Crystal  Space group  Case  Theory  Result  lab value
Li2NiPtO4  Imma, orthorhombic  -  r2SCAN+U  highest magnetic moment on any atom 1.68 Bohr magnetons; magnetization 0.00 T; energy advantage of parallel spin alignment over the best alternative arrangement -3 meV per magnetic atom  -
M'-type DyTaO4  -  -  DFT-r2SCAN  crystallographic density D_x 9.24 g/cc; energy relative to the most stable decomposition products -71 meV per atom  -
Mn4Co3Al  Im-3m  -  DFT-r2SCAN  bulk modulus (K) 169 GPa; shear modulus of elasticity 108 GPa; elastic modulus (E) 267 GPa  -
Sc2CoSb4  P-4m2, tetragonal  -  DFT-PBE  crystallographic density D_x 6.58 g/cc; energy relative to the most stable decomposition products 92 meV per atom; cohesive energy E_c 3.95 eV atom⁻¹; total density of states (TDOS) at E_F 0.82 per eV per atom  -
RbTaF6  R-3, rhombohedral  -  DFT-r2SCAN  net spin moment 0.00 μ_B/atom  -
hexagonal ZnIn2S4  P-3m1, trigonal  -  DFT-HSE06  calculated band-gap energy 1.01 eV  ZnIn2S4 (hexagonal, P63mc): band gap = 2.5 eV (powder, 300 K, UV-Vis diffuse reflectance)
VCoP  Pnma, orthorhombic  without spin polarization  DFT-PBE  shear modulus of elasticity 121 GPa; elastic modulus (E) 311 GPa  -
CuFeS2  Cm  -  DFT-r2SCAN  calculated band-gap energy 0.25 eV  CuFeS2 (chalcopyrite, I-42d): band gap = 0.53 eV